DFT results

LiAu3 (Fmmm, #69) / WC / density of states within about 0.4 eV of the Fermi level: 0.225 states/eV per atom
Hf4ZrTiN4 (Pm, #6) / DFT (PBEsol) / volume: 13 Å³/atom
GeSi5 (P3m1, #156), point defect Ga_Ge (site 2 of 2), 1/6 substitution / GFN1-xTB (tight binding) / calculated gap between filled and empty levels: 0.000 eV
BN (P-6m2, #187), point defect Ge_B (site 1 of 2), 1/18 substitution / DFT (LDA) / net spin moment of the cell: 1 μB / largest spin moment on one atom: 0.101 μB
Pb3CdSn2Te3Se3 (Amm2) / DFT (PBEsol) / volume: 29 Å³/atom
Al3As2Sb (P3m1, #156), (11-20) facet, t_film = 4.1 Å / DFT (PBE) (remark: doubtful: it includes the strain energy of another functional's geometry) / surface energy: 0.5 J/m2
Ga4TeSe3 (P3m1, #156), point defect S_Se (site 2 of 3), 1/12 substitution / PBE0@PBE / calculated widest gap near the Fermi level: 1.911 eV / calculated gap between filled and empty levels: 1.911 eV
Ga2AlP3 (P3m1, #156), neutral point defect Ga_i, 36-atom supercell, elemental reference states / rSCAN (remark: doubtful: it includes the strain energy of another functional's geometry) / formation energy: 3.4 eV
CsPbBr3 (Amm2) / PET-MAD-S 1.6 (machine-learned potential) / formation energy: -1.6 eV/atom
rock salt ZrN, (001) facet, t_film = 11.5 Å / DFT (PBE) / density of states within about 0.2 eV of the Fermi level: 0.357 states/eV per atom
CoCu2 (Fm-3m), (311) surface, 8.2 Å film / MEAM (force field) / surface energy: -0.2 J/m2
SnPbGe2 (Pmn21) / DFT (PBEsol) / lattice constant a: 4.384 Å / lattice constant b: 8.791 Å / lattice constant c: 6.212 Å / density: 6.536 g/cm³ / mean distance to the nearest neighbour: 2.668 Å / shortest distance between two atoms: 2.649 Å
As2Se3 (C2/m, #12) / DFT (LDA) (remark: doubtful: it includes the strain energy of another functional's geometry) / formation energy: -0.1 eV/atom; vs lab value: As2Se3 (phase not stated): formation enthalpy = -24.5 kcal/mol (298 K)
half-Heusler TiPtGe (F-43m), Au substituting for Pt, 1 in 8 / PET-OMat-S+D3(BJ) (machine-learned potential) / substitution energy: 1.7 eV
NbW2C2N (P3m1), O substituting for N, 1 in 4 / DFT (LDA) / lattice constant a: 2.903 Å / lattice constant c: 8.518 Å / mean distance from the doped site to its 6 nearest neighbours: 2.224 Å / change in volume per atom: 0.226 %
In4Se3S (P3m1, #156), neutral point defect V_In (site 2 of 4), calculated in a cell of 32 atoms / PBE+D3 (remark: doubtful: the moment doesn't fit the electron count, so bands are partly filled on this k-mesh) / net spin moment of the cell: 0.536 μB / largest spin moment on one atom: 0.051 μB
IrCo2 (P-3m1, #164), (11-20) facet, t_film = 5.3 Å / DFT (r2SCAN) / work function: 4.7 eV
L12 MnNi3 (Pm-3m, #221), (111) facet, t_film = 8.1 Å / DFT (PBEsol) / net magnetic moment: 1.3 μB/atom
TaVH (Cm, #8), (010) facet, t_film = 4.8 Å / DFT (PBEsol) / distance between the film's outermost nuclei: 3.729 Å / shortest distance between two atoms: 1.751 Å
Bi6Sb2Se11S, 2D slab / DFT (PBEsol) / electron affinity: 5.1 eV
Al5P4Sb (Imm2) / PET-MAD-S 1.6 (machine-learned potential) / volume: 22 Å³/atom
WMoO6 (P4/nmm, #129), point defect Nb_Mo, 1/4 substitution / PET-OMAD-S (machine-learned potential) / substitution energy: -1.1 eV
Li2SbNbO6 (Amm2, #38), (010) facet, t_film = 13.3 Å / PW91 / ionization energy: 7.6 eV
Li3OCl (Pm-3m, #221), neutral point defect V_O, 40-atom supercell, elemental reference states / DFT (PBEsol) / formation energy: 6.8 eV
Al2GaN3 (Cmc21) / DFT (PBEsol) / mean distance from Ga to its 4 nearest neighbours: 1.953 Å
cubic SrF2 (Fm-3m, #225) / DFT (r2SCAN) / volume: 16 Å³/atom; vs lab value: volume = 16.26 Å³/atom (diffraction)
Ti5C2N3 (C2/m, #12), (100) facet, t_film = 17.5 Å / DFT (PBE) / calculated band gap: 0.0 eV
CoPtSi4 (R-3m, #166), point defect Fe_Co, 1/4 substitution / optB88-vdW (remark: doubtful: it includes the strain energy of another functional's geometry) / substitution energy: 0.2 eV
Ti3Pt2NiGe3 (I-4m2, #119), (100) facet, t_film = 4.1 Å / DFT (r2SCAN) (remark: doubtful: it includes the strain energy of another functional's geometry) / surface energy: 1.9 J/m2
HfTiS2Se2 (Pm, #6), 2D slab, 1L / PBE+D3(BJ) / cleavage energy: 0.5 J/m2
cubic K2PtBr6, (111) facet, t_film = 11.5 Å / HSE06@PBE / ionization energy: 7.0 eV
TiVSi2 (Immm, #71), (100) facet, t_film = 5.1 Å / DFT (PBEsol) / mean distance to the nearest neighbour: 2.519 Å / distance between the film's outermost nuclei: 3.511 Å / shortest distance between two atoms: 2.459 Å